According to GGA-PBE, the (10-11) surface plane of epsilon-Fe (11.2 Å film) (remark: doubtful) has a calculated electronic band gap of 0.00 eV. Experimentally, bulk Fe (Im-3m) has a band gap of 0 eV (a metal, no gap). At the r²SCAN+D4 level, an ultrathin sheet of Bi2Sb2SeTe5 shows an electron affinity χ of 4.35 eV. According to HSE, AlCd2AgTe4 (space group Amm2) has a calculated width of the largest electronic gap close to EF of 1.049 eV and a calculated energy of the lowest unoccupied state relative to the highest occupied state of 1.049 eV. According to GGA-PBEsol, TiSc2SiO7 (space group Cm) has a ⟨ε∞⟩ of 4.140 and a long-wavelength index of refraction (isotropic average) of 2.035. According to PET-MAD-S 1.6+D3(BJ) (machine-learned potential), WMoSe3Te (space group Pmc21) has a formation energy per atom of -0.55 eV atom⁻¹. At the r²SCAN level, ZnMg3Cl8 (space group P1) shows a mixing energy relative to ZnCl2 and MgCl2 in the Pna21 structure of 0.759 meV per atom. According to GGA-PBE, VTiO4 (space group Cmmm) (under +1% of biaxial strain in the (001) plane ({001} on the underlying tetragonal axes)) has a unit cell dimension a of 6.583 Å, a cell length b of 6.644 Å and a c of 2.889 Å. At the LDA level, the (3 1 1) surface plane of AuGe2 (space group Fm-3m) (9.3 Å film) shows a vacuum work function of 4.65 eV. At the GGA-PBE level, neutral interstitial O in Hf2GeSiO8 (space group I-4) (24-atom cell) shows a calculated width of the largest electronic gap close to EF of 4.632 eV and a calculated energy of the lowest unoccupied state relative to the highest occupied state of 4.632 eV. At the RPBE level, the (0 0 1) surface plane of delta-TiN (16.8 Å film) shows an average DOS within approximately ±0.2 eV of the Fermi level of 0.415 states/eV per atom. According to LDA, chalcopyrite-type InCuTe2 has a unit cell dimension a of 6.099 Å and a c of 12.21 Å. Experiment gives it a = 6.17 Å (298 K). At the GGA-PBEsol level, WHfN2 (space group P-6m2) (remark: doubtful: it includes the strain energy of another functional's geometry) shows a formation energy per atom of -1.10 eV atom⁻¹.